## ScPtCu2 (space group P4/mmm)
r2SCAN meta-GGA results
compression modulus: 146 GPa

## K2PdS2 (space group Cmc21)
r2SCAN meta-GGA results
compression modulus: 37 GPa

## Pd2InPb3 (space group Fmm2)
DFT (PBEsol) results
compression modulus: 81 GPa

## Ir2Ni4Al2C (space group P4/mmm)
MACE-MPA-0 (machine-learned potential) results
compression modulus: 215 GPa

## Mn6NO (space group R-3)
SevenNet-l3i5 (machine-learned potential) results
remark: not the ground state
compression modulus: 160 GPa

## RhPdIn2 (space group P4/mmm), started as P4/mmm (form 2)
PET-OMat-S (machine-learned potential) results
compression modulus: 126 GPa

## InAlS2 (space group Cm)
MACE-MPA-0 (machine-learned potential) results
compression modulus: 14 GPa

## HfSi5N8 (space group F-43m)
SevenNet-0+D3(BJ) (machine-learned potential) results
compression modulus: 318 GPa

## CoTiF6 (space group Fm-3m)
MACE-MPA-0 (machine-learned potential) results
compression modulus: 82 GPa

## Cr4Zn2CN (space group P-3m1)
PET-OMat-S (machine-learned potential) results
compression modulus: 138 GPa

## Sr4HgPb2 (space group R-3m)
SevenNet-l3i5 (machine-learned potential) results
compression modulus: 26 GPa

## PtPd2In (space group P4/mmm)
optB88-vdW results
compression modulus: 154 GPa

## YSc2SiC (space group P4/mmm)
DFT (PBEsol) results
compression modulus: 106 GPa

## La4CoAg2 (space group C2/m)
DFT (PBEsol) results
compression modulus: 41 GPa

## CoPd3Ni (space group Cm)
MACE-MPA-0 (machine-learned potential) results
compression modulus: 172 GPa

## Nb8Pb (space group I4/mmm)
GFN1-xTB (tight binding) results
compression modulus: 88 GPa

## HfRh4In2Si (space group P4/mmm)
DFT (PBEsol) results
compression modulus: 199 GPa

## SrAg6Sn2 (space group P4/mmm)
DFT (PBEsol) results
compression modulus: 73 GPa

## Ti2CrIr2NiIn2 (space group P-4m2)
PET-OMat-S (machine-learned potential) results
compression modulus: 127 GPa

## TlHCl2 (space group P21/m)
r2SCAN+rVV10 results
remark: doubtful: it relaxed to a cell whose proportions differ from the given one's by over 8%
compression modulus: 13 GPa

## La2Pd2In (space group P4/mbm)
r2SCAN meta-GGA results
compression modulus: 75 GPa
lab value: bulk modulus = 48 GPa (linear compressibilities under hydrostatic pressure)

## MnFe2Cd (space group P4/mmm)
DFT-LDA results
remark: doubtful
compression modulus: 159 GPa

## Sr4TiCoO8 (space group Cmmm)
MACE-MPA-0 (machine-learned potential) results
compression modulus: 94 GPa

## NbAu2 (space group Fd-3m)
PET-OMat-S (machine-learned potential) results
compression modulus: 147 GPa

## Ru3Cu2 (space group R-3m)
SevenNet-l3i5 (machine-learned potential) results
compression modulus: 204 GPa

## Ti2CoAl5 (space group P4/mmm)
EAM (force field) results
compression modulus: 93 GPa

## ReRu3 (space group P63/mmc)
DFT (PBEsol) results
compression modulus: 364 GPa

## Co2AlSi (space group Fm-3m), spins ferromagnetic
HSE06 hybrid DFT results
compression modulus: 213 GPa

## SrCaSb (space group I4/mmm)
PET-MAD-S 1.6 (machine-learned potential) results
compression modulus: 36 GPa

## KMn2Br7 (space group Cmmm)
DFT (PBEsol) results
remark: not the ground state
compression modulus: 12 GPa

## Cd3PbSe4 (space group Pm-3m), on the lattice of Cd3PbS4
r2SCAN meta-GGA results
compression modulus: 105 GPa

## FeNi6Zn (space group P4/mmm)
MACE-MPA-0 (machine-learned potential) results
compression modulus: 185 GPa